Computed values

Q: What does r2SCAN give for LuBeF5 (C2/c, monoclinic)?
A: The crystal density is 4.51 g/cm^3, the signed distance to the hull of all other phases (positive above) is 54 meV/atom and the atomization energy per atom is 5.75 eV/atom.

Q: What does r2SCAN give for Na3AsS4 (I-43m)?
A: The calculated min. direct gap is 1.95 eV.

Task: estimate the r2SCAN+rVV10 result for LuHCl2 (R3m, rhombohedral).
Answer: exfoliation energy per unit area 13.6 meV/Å^2

Q: What does r2SCAN+rVV10 give for Rb3PO2S2 (Pnma, orthorhombic)?
A: The heat of formation is -1.80 eV/atom.

In experiments on BiPtTe (maslovite, Pa-3), the density is 11.81 g/cm³.
Q: What does r2SCAN+rVV10 give for BiPtTe (P3m1, trigonal)?
A: The crystal density is 11.40 g/cm^3, the signed distance to the hull of all other phases (positive above) is 12 meV/atom, the atomization energy per atom is 4.08 eV/atom and the density of states at the Fermi level is 0.46 per eV per atom.

Task: estimate the r2SCAN result for potassium germanium chloride (R3c, rhombohedral).
Answer: heat of formation -1.46 eV/atom

Q: What does r2SCAN give for Rh3In (P6_3/mmc, hexagonal)?
A: The unscreened plasma frequency ωp from the r²SCAN functional is 4.16 eV, the 300 K resistivity of 8-nm-wide square nanowires calculated with the r²SCAN functional is 24.3 μΩ cm, the phonon contribution to the resistivity at 77 K (Ziman formula, r2SCAN meta-GGA) is 2.98 μΩ cm, the phonon-limited (1/ρ)(dρ/dT) at T = 300 K from r2SCAN is 0.36 % per K, the τ_Drude(300 K) is 15.0 fs and the r2SCAN electrical resistivity anisotropy ratio (max/min) is 1.04.

Task: estimate the r2SCAN result for Na3Al3(BO3)4 (F-43c) (remark: without LO-TO splitting).
Answer: highest Γ-point phonon frequency 1396 cm^-1

Q: What does r2SCAN+rVV10 give for Si3Cl4F4 (Cc, monoclinic)?
A: The crystal density is 2.06 g/cm^3, the signed distance to the hull of all other phases (positive above) is 54 meV/atom and the atomization energy per atom is 4.29 eV/atom.

When InPS4 (I-4) is measured, the volume is 23.87 Å³/atom (diffraction).
Q: What does optB86b-vdW give for InPS4 (I-4)?
A: The V/N is 24.1 A^3/atom.

Q: What does r2SCAN+rVV10 give for ordered Mg0.5Hg1.5F3 (R32, rhombohedral)?
A: The net magnetization is 0.00 μ_B/atom.

Q: What does r2SCAN give for SrCN2 (I4/mcm)?
A: The net magnetization is 0.00 μ_B/atom.

Q: What does HSE06 give for sodium orthotantalate (P2/c, monoclinic)?
A: The calculated Eg is 6.33 eV.

Q: What does r2SCAN give for YbY2Th2 (R-3m, rhombohedral)?
A: The largest site-resolved magnetic moment is 0.19 μB, the μ_0M_s is 0.05 T, the abs((N_↑ − N_↓)/(N_↑ + N_↓)) at EF is 10 % and the energy by which FM order is favored over the best competing order is 16 meV per magnetic atom.

Q: What does r2SCAN give for SrMn2N2 (I4/mmm, tetragonal)?
A: The crystal density is 5.57 g/cm^3, the signed distance to the hull of all other phases (positive above) is 63 meV/atom and the atomization energy per atom is 4.21 eV/atom.

Q: What does r2SCAN give for La6YTh (P4/mmm)?
A: The largest site-resolved magnetic moment is 0.58 μB.

Task: estimate the r2SCAN result for CaNiGa3Ge (I4mm, tetragonal).
Answer: heat of formation -0.42 eV/atom

Q: What does HSE06+D3 give for CdGeSb2Br4 (P3m1, trigonal)?
A: The net magnetization is 0.00 μ_B/atom.

In experiments on ZnS (F-43m), the volume is 19.09 Å³/atom (diffraction).
Q: What does r2SCAN, at 300 K with vibrations give for zinc-blende ZnS (F-43m, cubic)?
A: The vibrationally corrected r²SCAN volume at 300 K is 19.75 A^3/atom.

Task: estimate the r2SCAN result for neodymium dititanate (P2_1, monoclinic).
Answer: ε_elec from r2SCAN 5.08

Task: estimate the r2SCAN+rVV10 result for YZnSbTe (R3m, rhombohedral).
Answer: V/N 29.7 A^3/atom

Task: estimate the r2SCAN, for the best-conducting or the mean polarisation result for theta-CuAl2 (I4/mcm).
Answer: lowest plasmon energy for the most conductive or the average polarisation 16.52 eV

Task: estimate the r2SCAN result for ZrGeSi (Cmcm).
Answer: electrical resistivity at 300 K 20.5 μΩ cm

Task: estimate the r2SCAN result for LaRu2IrSi2 (Cmmm, orthorhombic).
Answer: heat of formation -0.81 eV/atom